{"compound": "KNi2CoO4", "space_group": "No. 65", "method": "r2SCAN+U+rVV10", "average volume per atom [Å^3/atom]": 10.0}
{"compound": "V9N4", "space_group": "No. 166", "method": "r²SCAN", "E_form [eV/atom]": -0.99}
{"compound": "Na2NiGa6Al20O41", "space_group": "Cm", "system": "interstitial He", "method": "r²SCAN", "binding energy of an extra helium atom to the host lattice [eV]": -0.36, "V(host + one He atom) − V(host) [Å³]": 0.5, "Δμ_tot of the cell upon incorporation of a single He atom [μB]": 0.00}
{"compound": "InTiTaO6", "space_group": "No. 149", "method": "r²SCAN", "average volume per atom [Å^3/atom]": 11.6}
{"compound": "Al3BO6", "space_group": "No. 62", "system": "H(i) defect", "method": "r²SCAN", "binding energy of an extra hydrogen atom to the host lattice [eV]": -3.83, "V(host + one H atom) − V(host) [Å³]": 3.1, "Δμ_tot of the cell upon incorporation of a single H atom [μB]": 1}
{"compound": "FeAsP", "space_group": "No. 19", "system": "(1 0 2) face", "method": "r²SCAN", "remark": "on (102), nearest to As and Fe", "energy barrier for dissociating gaseous H2 on the surface (r²SCAN) [eV]": 0.39, "dissociation barrier of adsorbed H2 (r2SCAN) [eV]": 1.15, "r2SCAN TS energy for H2 dissociation relative to the gas-phase molecule and clean surface [eV]": 0.39, "r2SCAN energy of H2 fragments coadsorbed on neighboring sites [eV]": -0.53}
{"compound": "CaZnWO5", "space_group": "No. 12", "method": "r2SCANh", "E_form [eV/atom]": -2.41}
{"compound": "Ni15VSi8O32", "space_group": "No. 166", "method": "HSE06, on the structure from r2SCAN+U, of the electrons alone, at long wavelengths", "refractive index from the HSE06 hybrid functional": 1.953, "birefringence Δn calculated with HSE06": 0.005}
{"compound": "VNi12CuZn2", "space_group": "No. 123", "method": "r²SCAN", "elastic shear modulus [GPa]": 93, "E [GPa]": 242}
{"compound": "AlTaO4", "space_group": "No. 113", "method": "HSE06", "net magnetic moment μ [μ_B/atom]": 0.00}
{"compound": "Zn2Mo3O8", "space_group": "No. 166", "method": "r²SCAN", "net magnetic moment μ [μ_B/atom]": 0.00}
{"compound": "LiCaAs", "space_group": "No. 194", "method": "HSE06", "calculated bandgap [eV]": 1.64}
{"compound": "YNi4Ge", "space_group": "No. 180", "method": "r²SCAN", "net magnetic moment μ [μ_B/atom]": 0.00}
{"compound": "Mg2ZnO3", "space_group": "C2/m", "method": "r2SCAN+rVV10", "elastic shear modulus [GPa]": 111, "E [GPa]": 275}
{"compound": "Co3Ga2Sn", "space_group": "P4/nmm", "method": "r²SCAN", "E_form [eV/atom]": 0.10}
{"compound": "Ta2S", "space_group": "No. 129", "method": "r2SCAN+rVV10", "net magnetic moment μ [μ_B/atom]": 0.00}
{"compound": "GeO2", "space_group": "No. 148", "method": "r²SCAN", "elastic shear modulus [GPa]": 13, "E [GPa]": 30, "lab value": "GeO2 (amorphous, glass): Young's modulus = 43.3 GPa; GeO2 (amorphous, vitreous): shear modulus = 18.1 GPa (298 K)"}
{"compound": "ThHfN2", "space_group": "No. 166", "method": "r²SCAN", "elastic shear modulus [GPa]": 144, "E [GPa]": 354}
{"compound": "Lu3O", "space_group": "P-3m1", "method": "r²SCAN", "elastic shear modulus [GPa]": 37, "E [GPa]": 93}
{"compound": "Ta3Mo3N4", "space_group": "No. 99", "method": "r²SCAN", "compression modulus [GPa]": 331}
{"compound": "V2O5", "space_group": "P42/mbc", "method": "HSE06", "average volume per atom [Å^3/atom]": 16.8, "lab value": "V2O5 (Pmmn): volume = 12.91 Å³/atom (diffraction)"}
{"compound": "Ni2Pt3", "space_group": "No. 83", "system": "(1 1 1) face", "method": "r²SCAN", "surface energy per unit area [J m⁻²]": 1.92}
{"compound": "Ti2GeSi3", "space_group": "Amm2", "method": "r²SCAN", "calculated bandgap [eV]": 0.00}
{"compound": "MgNi2Pt9Zn4", "space_group": "No. 47", "system": "(1 0 1) face", "method": "r²SCAN", "remark": "on the MgNiPt5Zn side of (101), O next to Mg, H to Pt", "dissociation barrier of adsorbed H2O (r2SCAN) [eV]": 0.79, "r2SCAN TS energy for H2O dissociation relative to the gas-phase molecule and clean surface [eV]": -0.01}